{"compound": "CsMg₄PAs₂", "space_group": "P4/mmm, no. 123", "system": "+2% biaxial (100) strain at constant perpendicular cell length", "method": "vdW-DF3-opt1", "calculated Eg [eV]": 1.3}
{"compound": "Ga3AlAsSb3", "space_group": "Pmm2", "system": "+1.2% biaxial strain in the (100) plane", "method": "HLE17", "remark": "doubtful: the gap is so narrow that the bands may be crossed or inverted", "calculated Eg [eV]": 0.1}
{"compound": "Cd₂Si₂PSbAs₂", "space_group": "C2, no. 5", "system": "-1% [010] uniaxial strain", "method": "r2SCAN0", "calculated Eg [eV]": 2.2}
{"compound": "LiBaSrO₆I", "space_group": "R3, no. 146", "method": "SCAN+rVV10", "calculated Eg [eV]": 2.9}
{"compound": "Mg₄CuGa", "space_group": "I422, no. 97", "system": "(100) biaxial strain, ε = +3%", "method": "DFT-HSE06", "calculated Eg [eV]": 0.0}
{"compound": "RbGaH₄", "space_group": "F4̄3m, no. 216", "method": "PBE0", "calculated Eg [eV]": 6.6}
{"compound": "Na2Li2SnO4", "space_group": "C2/m", "method": "CAM-B3LYP", "calculated Eg [eV]": 6.9}
{"compound": "TmBi2O4Br", "space_group": "P4/mmm", "system": "-0.75% biaxial strain in the (001) plane", "method": "HISS", "remark": "doubtful: the run may have ended in a false, metastable or unconverged electronic or spin state", "calculated Eg [eV]": 0.0}
{"compound": "SnSi₃", "space_group": "P4̄m2, no. 115", "system": "at a pressure of 1 GPa", "method": "DFT-HSE06", "calculated Eg [eV]": 0.7}
{"compound": "ScIr₂In", "space_group": "P4/mmm, no. 123", "method": "HISS+SOC", "calculated Eg [eV]": 0.0}
{"compound": "Hf₂Si", "space_group": "I4/mcm, no. 140", "system": "(001) biaxial strain, ε = +2.4%", "method": "BEEF-vdW", "calculated Eg [eV]": 0.0}
{"compound": "CdHg₂In₃Sb₃Se₃", "space_group": "Cm, no. 8", "method": "DFT-HSE06", "calculated Eg [eV]": 0.2}
{"compound": "delafossite CuAlO2", "space_group": "R-3m", "method": "rSCAN", "calculated Eg [eV]": 2.2}
{"compound": "SrPdF₆", "space_group": "Fm3̄m, no. 225", "system": "lattice fixed to that of CaPdF₆", "method": "evGW0@PBEsol", "calculated Eg [eV]": 7.1}
{"compound": "Sb₃O₄I", "space_group": "P4/mmm, no. 123", "method": "DFT-r2SCAN", "calculated Eg [eV]": 1.1}
{"compound": "RbMgBi", "space_group": "P4/nmm", "method": "B1WC", "calculated Eg [eV]": 1.1}
{"compound": "GeTe₂", "space_group": "Fdd2, no. 43", "system": "(001) biaxial strain, ε = -1.5%", "measured": "GeTe2 (cubic): optical gap = 0.7 eV (film, annealed at 200 °C, crystallised, some Te-Te bonds, Tauc plot)", "method": "DFT-HSE06", "calculated Eg [eV]": 1.3}
{"compound": "SnS", "space_group": "P3m1, no. 156", "system": "(0001) biaxial strain, ε = +0.75%", "measured": "unstrained SnS (Pnma): band gap = 1.01 eV (powder, diffuse reflectance spectroscopy)", "method": "B3LYP", "calculated Eg [eV]": 1.2}
{"compound": "Hf₂GeN", "space_group": "P6₃/mmc, no. 194", "method": "WC", "calculated Eg [eV]": 0.0}
{"compound": "half-Heusler MgCuSb", "method": "DFT-PBEsol", "calculated Eg [eV]": 0.0}
{"compound": "KCdP", "space_group": "P6₃/mmc, no. 194", "method": "B3LYP", "calculated Eg [eV]": 1.3}
{"compound": "Y₂Rh", "space_group": "R3̄m, no. 166", "system": "lattice fixed to that of La₂Rh", "method": "DFT-HSE06", "remark": "doubtful: it relaxed to a cell whose proportions differ from the given one's by over 8%", "calculated Eg [eV]": 0.0}
{"compound": "Y3GaC", "space_group": "Pm-3m", "method": "DFT-HSE06", "calculated Eg [eV]": 0.0}
{"compound": "Pb2MgSnSe4", "space_group": "P2/m", "method": "DFT-HSE06", "calculated Eg [eV]": 0.2}
{"compound": "GaAl₅P₅Sb", "space_group": "P3m1, no. 156", "system": "lattice fixed to that of GaAl₅As₅Sb", "method": "DFT-HSE06", "calculated Eg [eV]": 0.6}
{"compound": "AuAsTe₄", "space_group": "C2/m, no. 12", "method": "DFT-HSE06", "calculated Eg [eV]": 0.0}
{"compound": "CdZn₃S₄", "space_group": "R3m, no. 160", "system": "at a pressure of 3 GPa", "measured": "Cd0.25Zn0.75S (alloy, P63mc): band gap = 3.2 eV (film, optical absorption)", "method": "DD-r2SCANH", "calculated Eg [eV]": 3.4}
{"compound": "KGaSe2", "space_group": "C2/c", "method": "r2SCANh", "calculated Eg [eV]": 3.5}
{"compound": "NbP2", "space_group": "C2/m", "system": "-0.5% biaxial strain in the (001) plane", "method": "DFT-PBEsol", "calculated Eg [eV]": 0.0}
{"compound": "CO₂", "space_group": "R3̄c, no. 167", "system": "at a pressure of 3 GPa", "method": "LMBJ", "calculated Eg [eV]": 9.5}
{"compound": "LaPdGeC", "space_group": "P4/nmm, no. 129", "method": "HSE12s+SOC", "calculated Eg [eV]": 0.0}
{"compound": "orthorhombic FeS₂", "system": "+1.5% biaxial (001) strain at constant perpendicular cell length", "method": "DFT-PBEsol", "calculated Eg [eV]": 0.7}